Computed values

At the rSCAN level, cubic Tb3Al intermetallic (Pm-3m, No. 221) (+2% uniaxial strain along [111]) shows an electronic density of states near the Fermi level (within about 0.2 eV) of 0.803 states/eV per atom, a mean Fermi speed of 2.184 10⁵ m/s, a spin polarization around the Fermi energy of 5.95 % and a maximum site-projected spin moment of 6.091 Bohr magnetons. According to PET-OMAD-S (machine-learned potential), cubic ZnIn2S4 (ZIS) (Fd-3m, No. 227) (+1.6% uniaxial strain along [111]) has a V/N of 21.3 A^3/atom. Experiment gives unstrained ZnIn2S4 (Fd-3m) a volume of 21.21 Å³/atom (diffraction). According to PBE, full-Heusler AlFe2Nb (+1.5% biaxial strain in the (001) plane) has a mass density of 7.310 g/cm³, a mean distance to the closest neighbouring atom of 2.576 Å, a shortest Al–neighbor distance in the first coordination shell of 2.576 Å, a longest Al–X distance (X = first-shell neighbor) of 2.576 Å and an ε_⊥ (normal to the (001) plane) of -0.915 %. At the PBEsol level, rhombohedral TaV2MoO6 (tantalum vanadium molybdenum oxide) (R3, No. 146) (-1% uniaxial strain along [0001]) shows an electronic density of states near the Fermi level (within about 0.2 eV) of 0.439 states/eV per atom, a spin polarization around the Fermi energy of 76.43 % and a maximum site-projected spin moment of 1.488 Bohr magnetons. At the PBEsol level, a sheet of PbSe shows an electron affinity χ of 3.30 eV. According to optB88-vdW, tetragonal In3GaTe4 (indium gallium telluride) (I422, No. 97) (-1.6% uniaxial strain along [001]) (remark: doubtful: so small a gap may close between the k-points) has a calculated VBM–CBM gap of 0.10 eV. At the PBE level, monoclinic YGaO3 (yttrium gallium oxide) (C2/m, No. 12) shows a V/N of 13.0 A^3/atom. According to r2SCAN, cubic cesium tin tribromide (Pm-3m, No. 221) (+1% biaxial strain in the (110) plane) has a calculated minimum direct band gap of 0.707 eV. According to PBE, cubic Cd4SSe3 (P-43m, No. 215) (-0.5% biaxial strain in the (001) plane) has a V/N of 28.8 A^3/atom. At the PBE level, HfTiC2 (Pmmn) shows an electronic density of states near the Fermi level (within about 0.2 eV) of 0.147 states/eV per atom. At the PBEsol level, a 2D form of Ge2SSe shows an a of 3.848 Å, a cell length b of 4.056 Å, a mean distance to the closest neighbouring atom of 2.439 Å and a z_max − z_min of the atomic positions of 2.488 Å. At the r2SCAN level, MgZn3O4 (I-42m) (+3% biaxial strain in the (100) plane) shows a V/N of 11.9 A^3/atom. At the PBE level, orthorhombic Cr2TaNbO8 (chromium tantalum niobium oxide) (Imm2, No. 44) shows a calculated VBM–CBM gap of 0.96 eV. According to r2SCAN, monoclinic Bi2Ge2Te5 (Cm, No. 8) (+0.75% uniaxial strain along [100]) has a V/N of 33.6 A^3/atom. According to r2SCAN, cubic SrCd intermetallic (Pm-3m, No. 221) has an electronic density of states near the Fermi level (within about 0.2 eV) of 0.708 states/eV per atom and a mean Fermi speed of 6.185 10⁵ m/s. According to LDA, tetragonal FePtNi6 intermetallic (P4/mmm, No. 123) (+1.12% shear strain between [100] and [001]) has an electronic density of states near the Fermi level (within about 0.2 eV) of 1.345 states/eV per atom, a spin polarization around the Fermi energy of -53.41 % and a maximum site-projected spin moment of 2.702 Bohr magnetons.